DFT results

crystal, symmetry, system, functional, remark, theoretical band gap [eV], measured
C₁₆H₄Br₄N₄, "P1̄, No. 2", -, HSEsol, -, 2.2, -
A15 V3Pd, Pm-3n, +2.25% shear strain between [001] and [110], HSE06, -, 0.0, "unstrained V3Pd (A15, Pm-3n): band gap = 0 eV (a metal, no gap)"
SnAu, "Pm3̄m, No. 221", -, PBEsol, -, 0.0, "SnAu (B8_1, P63/mmc): band gap = 0 eV (a metal, no gap)"
CuSnSb₂, "I4̄2d, No. 122", at 4.5 GPa, BEEF-vdW, -, 0.0, -
Pd₂PtCd₂S₈, "C2/m, No. 12", -, HSE06, -, 1.0, -
C₁₆H₂₂Se₈, "P1̄, No. 2", -, r²SCANh, doubtful, 0.9, -
Pt₅Si₃, "Pbam, No. 55", -, BEEF-vdW, -, 0.0, -
Mg₆FeS₆O₂, "I4/mmm, No. 139", -, r²SCAN+rVV10, -, 0.4, -
Pb2ScBiO6, R-3, -0.75% uniaxial strain along [0001], HSE12, -, 3.2, -
Pt₆GaGe, "I4̄2m, No. 121", -0.8% biaxial strain in the (001) plane, HISS+SOC, -, 0.0, -
1T-PtS₂, -, -, QSGW, -, 1.2, "band gap = 0.7 eV (powder, quoted from Hulliger)"
HfZr₂SiC₄, "P3m1, No. 156", -, DD-RSH-CAM, -, 1.3, -
HfTi₅Sn₂O, "Cm, No. 8", -, HSE06, -, 0.0, -
WPd₅Te, "P4/mmm, No. 123", -, HSEsol, -, 0.0, -
TiRu₂Si, "Fm3̄m, No. 225", +0.5% uniaxial strain along [110], optB88-vdW, -, 0.0, unstrained TiRu2Si (Fm-3m): band gap = 0.24 eV (polycrystal)
moschelite (HgI), I4/mmm, at 0.5 GPa, M06-SX, -, 2.4, "HgI (I4/mmm): band gap = 2.37 eV (at 300 K, by optical absorption, on a single crystal)"
FeAu₂Ag₆, "C2/m, No. 12", -, LDA, -, 0.0, -
CdSe, P63/mmc, -, LDA+SOC, -, 0.0, "CdSe (hexagonal, P63mc): band gap = 1.7 eV"
ordered BaZnGe₀.₅Sn₀.₅, "P6̄m2, No. 187", +3% uniaxial strain along [0001], HSE06, -, 0.0, -
Pb₃SSeTe, "Imm2, No. 44", on the lattice of Sn3SSeTe, PBEsol, -, 0.0, -
In2GaAlN4, Imm2, "+2% biaxial strain in the (001) plane, other dimensions held", HSE06, -, 1.2, -
SnCd₂HgS₄, "I4̄2m, No. 121", -, HSE06, -, 1.9, -
HgVS₂, "Pmc2₁, No. 26", spins ferromagnetic, HSE06+D3(BJ), -, 0.0, -
ordered Hf₀.₇₅Zr₀.₂₅Se₀.₇₅Te₁.₂₅, "P3m1, No. 156", at 3 GPa, HSE06+D3(BJ), -, 0.0, -